## paraelectric LiTaO$_{3}$, shear strain of +2.25% between the [0001] and [1$\bar{1}$00] directions
evGW0@r2SCAN results
computed smallest direct gap: 4.999 eV
observed: unstrained LiTaO3 (R3c): smallest direct gap = 4.9 eV (298 K)

## InPbGaF$_{6}$ (P312)
vdW-DF-cx results
computed smallest direct gap: 3.552 eV

## CTe$_{2}$ (Pbcn), +0.8% (001) biaxial strain
rVV10 results
computed smallest direct gap: 0.739 eV

## C$_{7}$H$_{3}$ClN$_{2}$O$_{2}$ (P$\bar{1}$), uniaxial strain ε = -0.8% along [010]
HSE06+D3 results
computed smallest direct gap: 3.934 eV

## SrCF (C2/m), -1.5% (001) biaxial strain
DFT-HSE06 results
computed smallest direct gap: 5.263 eV
ΔE vs. the undeformed cell: 2.721 meV/atom
average in-plane stress (tensile positive): -1.526 GPa

## ZrSeS (P$\bar{3}$m1)
HSE06+D3(BJ) results
computed smallest direct gap: 1.494 eV

## C$_{5}$H$_{6}$N$_{2}$O$_{5}$ (P$\bar{1}$), at 2 gigapascals
GW (G0W0 from r2SCAN) results
computed smallest direct gap: 5.053 eV

## Ca$_{5}$Bi$_{2}$O$_{2}$ (P4/mmm), +2.4% (001) biaxial strain
BLYP results
computed smallest direct gap: 1.006 eV

## ordered Mg$_{0.375}$Hg$_{0.625}$S (R3m), at 1 gigapascals
PBEsol+D3(BJ) results
computed smallest direct gap: 0.497 eV

## K2Li3Br5 (C2/m)
DFT-HSE06 results
computed smallest direct gap: 5.741 eV

## NiCl2 (P21/c), on the lattice of PdCl2
MN15 results
computed smallest direct gap: 4.892 eV
observed: unstrained NiCl2 (R-3m): band gap = 4.7 eV (single crystal, 100 K, photoconductivity)

## MgCd$_{4}$Zn$_{2}$Te$_{7}$ (Imm2), uniaxial strain ε = -2% along [100]
DFT-HSE06 results
computed smallest direct gap: 1.770 eV